DFT results

Within DFT (PBEsol), spinel CdAl2O4 is found to have a formation energy per atom of -2.5 eV/atom. In the lab, it shows a formation enthalpy of -1917 kJ/mol (298 K, Kubaschewski's thermochemical tables).
rhombohedral Sb2STe2 (space group R-3m, rhombohedral) was studied in TM (remark: doubtful: it includes the strain energy of another functional's geometry), where its formation energy per atom equals -0.2 eV/atom.
Within optB86b-vdW, rhombohedral Sr6Ga5N (space group R-3c, rhombohedral) (remark: doubtful: it includes the strain energy of another functional's geometry) is found to have a formation energy per atom of -0.6 eV/atom.
orthorhombic Co8Fe3Ru3Ni2 (space group Fmm2, orthorhombic) was studied in SOGGA (remark: doubtful: it includes the strain energy of another functional's geometry), where its formation energy per atom equals 0.1 eV/atom.
Within DFT (PBEsol), orthorhombic Fr2Te3 (space group Cmc21, orthorhombic) is found to have a formation energy per atom of -0.7 eV/atom.
Within SCAN, xenotime-type ScAsO4 (remark: doubtful: it includes the strain energy of another functional's geometry) is found to have a formation energy per atom of -2.5 eV/atom.
Hf2Ta2Te3SSe4 (space group Cm) was studied in HSE06+D3(BJ) (remark: doubtful: it includes the strain energy of another functional's geometry), where its formation energy per atom equals -1.0 eV/atom.
Within MS-B86bl, orthorhombic Ti3AlO (space group Cmcm, orthorhombic) (remark: doubtful: it includes the strain energy of another functional's geometry) is found to have a formation energy per atom of -1.2 eV/atom.
Within DFT (PBEsol), monoclinic La2Fe2CSi2 (space group C2/m, monoclinic) is found to have a formation energy per atom of -0.6 eV/atom.
Within DFT (PBEsol), trigonal Ti2Co5Ag3 (space group P3m1, trigonal) is found to have a formation energy per atom of 0.3 eV/atom.
Within r2SCAN meta-GGA, tetragonal RuCoNiAl (space group I-4m2, tetragonal) (remark: doubtful: it includes the strain energy of another functional's geometry) is found to have a formation energy per atom of -0.2 eV/atom.
monoclinic CaP3 (space group C2/m, monoclinic) was studied in r2SCAN meta-GGA, where its formation energy per atom equals -0.8 eV/atom.
trigonal HgGeSe (space group P3m1, trigonal) was studied in DFT (PBEsol), where its formation energy per atom equals -0.1 eV/atom.
orthorhombic SrEu2Ag6Si6 (space group Fmmm, orthorhombic) was studied in MACE-MPA-0 (machine-learned potential), where its formation energy per atom equals -0.3 eV/atom.
hexagonal Y3IrPd2Al3 (space group P-62m, hexagonal) was studied in HSE06 hybrid DFT (remark: doubtful: it includes the strain energy of another functional's geometry), where its formation energy per atom equals -1.0 eV/atom.
hexagonal HfWN2 (space group P-6, hexagonal) was studied in BEEF-vdW, where its formation energy per atom equals -0.9 eV/atom.
Ti3Pt2NiAl3 (space group P-62m) was studied in r2SCAN meta-GGA, where its formation energy per atom equals -0.9 eV/atom.
Within HSE06 hybrid DFT, monoclinic Nb2O5 (space group C2/m, monoclinic) is found to have a formation energy per atom of -2.7 eV/atom. When Nb2O5 (α, P2/m) is measured, the formation enthalpy is -1899.5 kJ/mol (298 K).
monoclinic Ag7Cu2 (space group C2/m, monoclinic) was studied in r2SCAN meta-GGA, where its formation energy per atom equals 0.0 eV/atom.
monoclinic Ag2In2GeO6 (space group C2/m, monoclinic) was studied in DFT-LDA (remark: doubtful: it includes the strain energy of another functional's geometry), where its formation energy per atom equals -1.4 eV/atom.
Within HSE06 hybrid DFT, Cs2Ga2As2O (space group C2/m) is found to have a formation energy per atom of -0.9 eV/atom.
Within DFT (PBEsol), cubic Mn3Fe8Si5 (space group Pm-3m, cubic) is found to have a formation energy per atom of -0.5 eV/atom.
LaY2Cu (space group P4/mmm) was studied in mBEEF (remark: doubtful: it includes the strain energy of another functional's geometry), where its formation energy per atom equals -0.1 eV/atom.
Within DFT (PBEsol), monoclinic SnGe5Se12 (space group C2, monoclinic) is found to have a formation energy per atom of -0.2 eV/atom.
pyrite-type PbO2 (space group Pa-3) was studied in r2SCAN meta-GGA, where its formation energy per atom equals -0.9 eV/atom. Experiment gives PbO2 (tetragonal, P42/mnm) a formation enthalpy of -276.6 kJ/mol (293 K).
monoclinic WMoS4 (space group Pc, monoclinic) was studied in rev-vdW-DF2, where its formation energy per atom equals -1.0 eV/atom.
trigonal TaVN (space group P3m1, trigonal) was studied in r2SCAN meta-GGA, where its formation energy per atom equals -0.9 eV/atom.
monoclinic Ge2Sb4STe7 (space group Pm, monoclinic) was studied in PET-OMat-S (machine-learned potential) (remark: doubtful: it includes the strain energy of another functional's geometry), where its formation energy per atom equals -0.1 eV/atom.
monoclinic InAl5P2Sb4 (space group Cm, monoclinic) was studied in PET-OMat-S (machine-learned potential), where its formation energy per atom equals -0.2 eV/atom.
Within DFT-LDA, hexagonal Hf4GePN2 (space group P-6m2, hexagonal) (remark: doubtful: it includes the strain energy of another functional's geometry) is found to have a formation energy per atom of -1.5 eV/atom.
Within mBEEF, NbNiSn (space group F-43m) (remark: doubtful: it includes the strain energy of another functional's geometry) is found to have a formation energy per atom of -0.2 eV/atom.
tetragonal Y4ScAs5 (space group I4/m, tetragonal) was studied in DFT (PBEsol), where its formation energy per atom equals -1.5 eV/atom.